Simulation summary

strontium thiogallate in Fddd, #70 by HSEsol → volume 23 A^3/atom
neodymium scandate in Pnma, #62 by optB86b-vdW (remark: 4f levels left out) → calculated direct gap Eg^dir 4.37 eV; vs experiment: NdScO3 (Pnma): optical gap = 5.52 eV (extrapolated as a direct edge, at an unstated temperature, by spectroscopic ellipsometry, on a film)
L12 AlZr3 by BEEF-vdW → magnetic moment 0.0 μB per atom
NaBrO3 in P213 by r2SCAN0 → low-frequency dielectric constant 5; vs experiment: static permittivity = 5.7 (298 K, at 1 kHz, constant stress)